Computed values

WMoSi4 (C2/m), (100) surface, 11.7 Å film / DFT-PBEsol / γ_surf: 2.7 J m-2
InGaSSe (R3m), neutral In vacancy, 28-atom cell, from the pure elements / DFT (LDA) (remark: doubtful: it includes the strain energy of another functional's geometry) / defect formation energy: 2.6 eV
W2MoS6 (Cm), sheet, 2 layers / rVV10 / average nearest-neighbor distance: 2.436 Å / z_max − z_min of the atomic positions: 9.390 Å / average interlayer spacing: 6.225 Å
monoclinic Co3Se4(001) surface, 10.7 Å slab / DFT-PBE / computed bandgap: 0.0 eV
WNbTe4 (P-6m2, #187), neutral Te on the Nb site, 24-atom cell, μ_i = μ_i(pure element) / DFT-PBE (remark: doubtful: it includes the strain energy of another functional's geometry) / defect formation energy: 3.3 eV
1T-SnSSe, two-dimensional structure, 3-layer slab / r²SCAN+rVV10 (remark: doubtful) / E_vac − E_CBM: 5.8 eV
GaAlS3 (R3c, #161) / DFT-PBEsol / K_0: 101 GPa
AlGaCu2O4(001) surface (Pnnm, #58), 7.3 Å slab / DFT-PBEsol / computed bandgap: 1.0 eV; vs experiment: bulk CuAl0.5Ga0.5O2 (alloy, R-3m): band gap = 2.84 eV (optical absorption)
MoW2Ta2 (Cm, #8) / EAM (force field) / K_0: 249 GPa
Sn8Te3SSe4, two-dimensional structure / HSE06@PBE / computed bandgap: 0.8 eV
TiAgGe, slab cut parallel to the (10-10) plane, ~12 Å thick, indexed on the ordered crystal's axes, outermost Ag replaced by Pd / DFT-PBE / average nearest-neighbor distance: 2.565 Å / z_max − z_min of the atomic positions: 9.864 Å / substituent–host nearest-neighbor distance in the film: 2.474 Å
CaI2(001) surface (Pnnm, #58), 11.4 Å slab / HSE06@PBE / computed lowest direct bandgap: 4.674 eV